Simulation summary

L12 NbRh₃
functional: CHGNet 0.3.0 (machine-learned potential)
B_0: 237 GPa

gallium antimonide, +0.75% biaxial strain in the (110) plane
functional: PBE
remark: without LO-TO splitting
highest phonon wavenumber at q = 0 (without LO–TO splitting): 208 cm^-1
expt.: unstrained GaSb (zinc blende, F-43m): highest zone-centre phonon 225.6 cm⁻¹ (Raman scattering)